DFT results

PBE predicts that Al6 S7 in P21/m has a density of 2.650 g/cm³, a mean distance to the nearest neighbour of 2.402 Å, a lattice constant a of 8.447 Å, a lattice constant b of 3.601 Å, a lattice constant c of 16.20 Å and a β of the conventional cell of 100.7 °.
PBEsol predicts that B1 Na1 O2 in P21/c has a density of 2.081 g/cm³, a mean distance to the nearest neighbour of 1.588 Å, a lattice constant a of 6.143 Å, a lattice constant b of 4.479 Å, a lattice constant c of 8.086 Å and a β of the conventional cell of 109.2 °. Experimentally, B1 Na1 O2 (hexagonal, R-3c) has a density of 2.464 g/cm³.
PBE predicts that half-Heusler HfPtSn has a density of 12.55 g/cm³, a mean distance to the nearest neighbour of 2.766 Å, a lattice constant a of 6.387 Å and a mean distance from the Hf site to its 4 nearest neighbours of 2.766 Å. Experiment gives it a = 6.31 Å (diffraction).
PBE+D3(BJ) gives S3 Se1 W2 in Pmc21 a density of 8.339 g/cm³, a mean distance to the nearest neighbour of 2.427 Å, a lattice constant a of 3.183 Å, a lattice constant b of 5.508 Å and a lattice constant c of 12.33 Å.
PBEsol gives Ge6 O8 Si1 in P63mc a density of 4.120 g/cm³, a mean distance to the nearest neighbour of 1.825 Å, a lattice constant a of 6.972 Å, a lattice constant c of 11.33 Å and a mean distance from the Ge site to its 2 nearest neighbours of 1.917 Å.
PBE predicts that CuPt-ordered In2AsSb in R3m has a density of 5.369 g/cm³, a mean distance to the nearest neighbour of 2.729 Å, a lattice constant a of 4.533 Å, a lattice constant c of 22.23 Å and a mean distance from the In site to its 4 nearest neighbours of 2.778 Å.
PBE predicts that Ca1 O6 Pb1 Sn2 in P4/mmm has a density of 7.029 g/cm³, a mean distance to the nearest neighbour of 2.207 Å, a lattice constant a of 4.093 Å, a lattice constant c of 8.189 Å and a mean distance from the Sn site to its 6 nearest neighbours of 2.047 Å.
rev-vdW-DF2 gives Sc2TeSe in P3m1 a density of 5.002 g/cm³, a mean distance to the nearest neighbour of 2.779 Å, a lattice constant a of 3.904 Å, a lattice constant c of 22.37 Å and a mean distance from the Sc site to its first shell of neighbours of 2.861 Å.
PBE predicts that AlGa2N3 in P3m1 has a density of 5.067 g/cm³, a mean distance to the nearest neighbour of 1.936 Å, a lattice constant a of 3.188 Å, a lattice constant c of 15.52 Å and a mean distance from the Al site to its 4 nearest neighbours of 1.924 Å.
r²SCAN predicts that O4 Ta1 Ti1 in Cmmm has a density of 7.199 g/cm³, a mean distance to the nearest neighbour of 2.005 Å, a lattice constant a of 6.609 Å, a lattice constant b of 6.752 Å, a lattice constant c of 3.028 Å and a mean distance from the Ti site to its 6 nearest neighbours of 2.014 Å.
PBEsol gives Cr3 P1 Pb1 in P-421m (remark: doubtful) a density of 8.601 g/cm³, a mean distance to the nearest neighbour of 2.363 Å, a lattice constant a of 5.584 Å, a lattice constant c of 4.881 Å and a mean distance from the Pb site to its 14 nearest neighbours of 2.968 Å.
PBEsol predicts that TiSi2 in Fm-3m has a density of 3.408 g/cm³, a mean distance to the nearest neighbour of 2.544 Å, a lattice constant a of 5.875 Å and a mean distance from the Ti site to its 8 nearest neighbours of 2.544 Å. In the lab, TiSi2 (orthorhombic, pseudo-tetragonal) shows a density of 3.85 g/cm³ (X-ray density).
PBEsol gives Hg1 Se1 Te1 Zn1 in P3m1 a density of 6.928 g/cm³, a mean distance to the nearest neighbour of 2.544 Å, a lattice constant a of 4.304 Å, a lattice constant c of 7.059 Å and a mean distance from the Zn site to its 4 nearest neighbours of 2.583 Å.
PBEsol gives Hf1 O6 Sn1 Sr2 in I4/m a density of 7.069 g/cm³, a mean distance to the nearest neighbour of 2.164 Å, a lattice constant a of 5.698 Å, a lattice constant c of 8.226 Å and a mean distance from the Sn site to its 6 nearest neighbours of 2.057 Å.
PBE predicts that C5 Ta3 V1 W1 in R3m has a density of 13.04 g/cm³, a mean distance to the nearest neighbour of 2.191 Å, a lattice constant a of 3.120 Å, a lattice constant c of 37.95 Å and a mean distance from the W site to its 6 nearest neighbours of 2.189 Å.
PBE predicts that Ni in Fm-3m has a density of 8.966 g/cm³, a mean distance to the nearest neighbour of 2.487 Å, a lattice constant a of 3.516 Å and a mean distance from the Ni site to its 12 nearest neighbours of 2.487 Å. Experiment gives Ni (Fm-3m) a density of 8.9 g/cm³ (fibre) and a = 3.524 Å (cubic).
PBEsol predicts that cubic PbZrO3 (remark: doubtful) has a density of 8.144 g/cm³. When it is measured, the density is 7.9826 g/cm³ (cubic perovskite, 520 K, X-ray density from lattice constant).
PBE predicts that Al1 Cu2 Mo1 in P4/mmm has a density of 7.718 g/cm³, a mean distance to the nearest neighbour of 2.579 Å, a lattice constant a of 2.787 Å, a lattice constant c of 6.928 Å and a mean distance from the Mo site to its 14 nearest neighbours of 2.844 Å.
PBEsol predicts that Y4ZnN4O in P-43m has a density of 5.668 g/cm³, a mean distance to the nearest neighbour of 2.045 Å, a lattice constant a of 5.247 Å and a mean distance from the N site to its first shell of neighbours of 2.016 Å.
PBE gives Br6 Co1 Mn1 Tl2 in P-3m1 a density of 5.454 g/cm³, a mean distance to the nearest neighbour of 2.784 Å, a lattice constant a of 7.459 Å, a lattice constant c of 6.332 Å and a mean distance from the Br site to its 2 nearest neighbours of 2.629 Å.
PBE+D3(BJ) gives 1T-NbTe2 in P-3m1 a density of 7.666 g/cm³, a mean distance to the nearest neighbour of 2.789 Å, a lattice constant a of 3.636 Å, a lattice constant c of 6.588 Å and a mean distance from the Te site to its 3 nearest neighbours of 2.789 Å. In the lab, NbTe2 (C2/m) shows a density of 7.62 g/cm³. In the lab, NbTe2 (P-3m1) shows a = 3.66 Å (nanostructure).
PBE gives C2 Ta1 V1 in R-3m a density of 10.41 g/cm³, a mean distance to the nearest neighbour of 2.153 Å, a lattice constant a of 3.081 Å, a lattice constant c of 14.89 Å and a mean distance from the C site to its 6 nearest neighbours of 2.169 Å.
PBEsol predicts that Er1 O4 Sb1 in I-4m2 has a density of 6.615 g/cm³, a mean distance to the nearest neighbour of 2.019 Å, a lattice constant a of 3.995 Å, a lattice constant c of 11.10 Å and a mean distance from the Sb site to its 6 nearest neighbours of 2.012 Å.
PBEsol predicts that Ni1 Si2 in I4/mmm has a density of 5.102 g/cm³, a mean distance to the nearest neighbour of 2.318 Å, a lattice constant a of 3.273 Å, a lattice constant c of 6.980 Å and a shortest distance from Ni to another atom of 2.318 Å. In experiments on Ni1 Si2 (cubic, Fm-3m), the density is 4.83 g/cm³ (298 K).
PBE gives Pb2GeS2Se in P3m1 a density of 6.733 g/cm³, a mean distance to the nearest neighbour of 2.840 Å, a lattice constant a of 4.151 Å, a lattice constant c of 10.41 Å and a mean distance from the Ge site to its 6 nearest neighbours of 2.850 Å.
PBE+D3(BJ) predicts that WO2 in R3m has a density of 10.33 g/cm³, a mean distance to the nearest neighbour of 2.051 Å, a lattice constant a of 2.831 Å, a lattice constant c of 15.00 Å and a shortest distance from W to another atom of 2.051 Å. As measured, WO2 (monoclinic, P21/c) has a density of 10.8 g/cm³ (298 K).
PBEsol gives Co4 Ge3 In1 in R3 a density of 9.262 g/cm³, a mean distance to the nearest neighbour of 2.376 Å, a lattice constant a of 6.511 Å, a lattice constant c of 8.328 Å and a mean distance from the In site to its 13 nearest neighbours of 2.713 Å.
PBEsol predicts that Ca2ZnP2 in I4/mmm has a density of 2.742 g/cm³, a mean distance to the nearest neighbour of 2.451 Å, a lattice constant a of 4.113 Å, a lattice constant c of 14.85 Å and a mean distance from the P site to its first shell of neighbours of 2.186 Å.
r²SCAN predicts that C2 N3 Ta1 Ti4 in R3m has a density of 7.258 g/cm³, a mean distance to the nearest neighbour of 2.140 Å, a lattice constant a of 3.053 Å, a lattice constant c of 37.28 Å and a mean distance from the Ta site to its 6 nearest neighbours of 2.186 Å.
PBEsol predicts that Pt1 Si4 Ti1 in Amm2 has a density of 7.015 g/cm³, a mean distance to the nearest neighbour of 2.566 Å, a lattice constant a of 4.224 Å, a lattice constant b of 3.409 Å, a lattice constant c of 11.68 Å and a mean distance from the Pt site to its 10 nearest neighbours of 2.657 Å.
PBE gives C2 Pd1 Sc1 in P4/nmm a density of 5.953 g/cm³, a mean distance to the nearest neighbour of 1.779 Å, a lattice constant a of 3.624 Å, a lattice constant c of 7.449 Å and a mean distance from the Pd site to its 8 nearest neighbours of 2.414 Å.
PBEsol predicts that AsGa2AlSb4 in P-4m2 has a density of 5.037 g/cm³, a mean distance to the nearest neighbour of 2.674 Å, a lattice constant a of 4.386 Å, a lattice constant c of 12.48 Å and a mean distance from the Sb site to its 4 nearest neighbours of 2.692 Å.